Computed values

Ga7AlP2As6 (R3m) was studied in r2SCAN, where its cell parameter a equals 3.969 Å and its unit-cell edge length c equals 77.81 Å. PtAu11Sn12Sb12 (R3) was studied in OFR2, where its N(E) within ~0.4 eV of EF equals 0.484 states/eV per atom. Within PBEsol, La2Sc2Bi2P (I4/mmm) is found to have a ΔEf of -1.04 eV/atom. Within PBEsol, Co2Ni3Cu2 (I4mm) is found to have a N(E) within ~0.2 eV of EF of 0.860 states/eV per atom, a DOS spin polarization near EF of -61.44 % and a largest local magnetic moment (spin contribution) of 1.706 μB. MoAlCu4 (C2) was studied in PBEsol, where its ρ_calc equals 8.236 g/cc, its mean nearest-neighbor separation equals 2.573 Å, its cell parameter a equals 7.793 Å, its lattice parameter b equals 4.463 Å, its unit-cell edge length c equals 5.042 Å and its lattice angle β of the conventional cell equals 119.9 °. Silver substituting for titanium (site 1 of 2) in D024 TiPt3 (substitution level 1/8) was studied in r2SCAN, where its substitution energy equals 4.13 eV. Within PBEsol, Ru2Ni3Cu2(11-20) surface (R3m) (6.4 Å thick film) is found to have a mean nearest-neighbor separation of 2.404 Å, a separation of the film's two opposite outermost atomic planes of 5.098 Å and a shortest nearest-neighbor distance of 2.308 Å. Nb substituting for Zr in ZrSe2Br2 (C2/m) (1 in 10) was studied in vdW-DF-cx, where its calculated energy of the lowest unoccupied state relative to the highest occupied state equals 0.454 eV. A neutral gold vacancy (next to 3 In and 6 Sc) in ScAuIn (P-62m) (supercell size: 27 atoms) was studied in r²SCAN+SOC, where its N(E) within ~0.4 eV of EF equals 0.396 states/eV per atom. Cd5HgS3Te2Se (Cm) was studied in optPBE-vdW (remark: doubtful: it includes the strain energy of another functional's geometry), where its energy relative to the composition-weighted average of Cd5HgS3Te3 and Cd5HgS3Se3 in their Cm forms equals -4.299 meV atom⁻¹. The (001) surface of HfFeGe (I4/mmm) (19.7 Å film) was studied in PBEsol, where its N(E) within ~0.2 eV of EF equals 0.619 states/eV per atom, its DOS spin polarization near EF equals -22.33 % and its largest local magnetic moment (spin contribution) equals 1.630 μB. Cs substituting for Rb (6-fold site) in Rb3RhH6 (Fm-3m) (1 in 12) was studied in PBEsol, where its calculated widest band gap in the vicinity of the Fermi level equals 2.905 eV and its calculated energy of the lowest unoccupied state relative to the highest occupied state equals 2.905 eV. Within r2SCAN, Ge substituting for Co in Cr2CoGaO6 (R3) (1 in 4) (remark: doubtful: the cells may be in different spin or electronic states, so their differences needn't come from the stated change) is found to have a cell parameter a of 4.986 Å, a unit-cell edge length c of 13.49 Å and a change in average atomic volume of -0.484 %. Antimony substituting for nitrogen in In4NP2As (Pmm2) (substitution level 1/4) was studied in BLYP, where its N(E) within ~0.4 eV of EF equals 0.077 states/eV per atom. Tantalum substituting for iron (12-fold site) in Fe3Al2Si3 (P-1) (substitution level 1/12) was studied in vdW-DF, where its net spin magnetic moment per cell equals 0.999 μB and its largest local magnetic moment (spin contribution) equals 0.495 μB. Lead substituting for antimony (8-fold site) in YbMnSb2 (P4/nmm) (substitution level 1/16) was studied in r2SCAN (remark: doubtful), where its net spin magnetic moment per cell equals 1.052 μB. Within MS0, Zr2NbMo3N6 (P312) is found to have a N(E) within ~0.4 eV of EF of 0.375 states/eV per atom. Lead substituting for zirconium (15-fold site) in Zr3AlS (Cmcm) (substitution level 1/18) was studied in HSE06, where its substitution energy equals 2.32 eV. A neutral oxygen vacancy (site 1 of 2) in CaTi4O8 (R-3m) (supercell size: 26 atoms) was studied in r2SCAN, where its N(E) within ~0.4 eV of EF equals 0.582 states/eV per atom. AgHg2AlTe4 (I-42m) was studied in HSE06, where its calculated widest band gap in the vicinity of the Fermi level equals 0.948 eV and its calculated energy of the lowest unoccupied state relative to the highest occupied state equals 0.948 eV. MoNiP (Pnma) was studied in PET-OMat-S (machine-learned potential), where its volume per atom equals 12.3 Å^3/atom. When MoNiP (P-62m) is measured, the volume is 12.24 Å³/atom (diffraction). Within HSE06, IrNiCuAg4 (Cm) is found to have a N(E) within ~0.4 eV of EF of 0.419 states/eV per atom and an energy relative to the composition-weighted average of IrNiCu5 and IrNiAg5 in their Cm forms of 38.62 meV atom⁻¹. Within r2SCAN, Co2PtSi2 (P4/mbm) is found to have a cell parameter a of 6.612 Å, a unit-cell edge length c of 2.660 Å, a ρ_calc of 10.54 g/cc, a mean nearest-neighbor separation of 2.376 Å and a shortest nearest-neighbor distance of 2.341 Å. Within LDA, the (100) surface of LaNi2BiAs (P4/nmm) (6.6 Å film) (remark: doubtful: it includes the strain energy of another functional's geometry) is found to have an E_surf of 1.19 J/m^2. LaIr4Ge6(001) surface (I-42m) (8.9 Å thick film) was studied in r2SCAN, where its mean nearest-neighbor separation equals 2.504 Å, its separation of the film's two opposite outermost atomic planes equals 8.309 Å and its shortest nearest-neighbor distance equals 2.402 Å. Tin substituting for germanium (7-fold site) in ZrNi2Ge3 (I4/mmm) (substitution level 1/12) was studied in r2SCAN, where its N(E) within ~0.4 eV of EF equals 0.379 states/eV per atom. Within mBEEF, AgCu2(110) surface (I4/mmm) (7.7 Å thick film) is found to have a work function Φ of 4.34 eV. Chlorine substituting for oxygen in TlSbO3 (R-3) (substitution level 1/18) was studied in r2SCAN, where its calculated widest band gap in the vicinity of the Fermi level equals 1.550 eV and its calculated energy of the lowest unoccupied state relative to the highest occupied state equals 0.766 eV. Within HSE06, FeSN (Pmn21) is found to have a net magnetic moment μ of 0.33 μ_B/atom. Within mBEEF, TiMo2NbSe8 (Pmm2) (remark: doubtful: it includes the strain energy of another functional's geometry) is found to have a ΔEf of -0.71 eV/atom. Within r²SCAN+SOC, Au2PdSn(100) surface (I-4m2) (6.1 Å thick film) is found to have a work function Φ of 4.75 eV. Phosphorus substituting for oxygen in Li3SrNb4O12 (Im-3) (substitution level 1/24) was studied in HSE06, where its N(E) within ~0.4 eV of EF equals 0.072 states/eV per atom.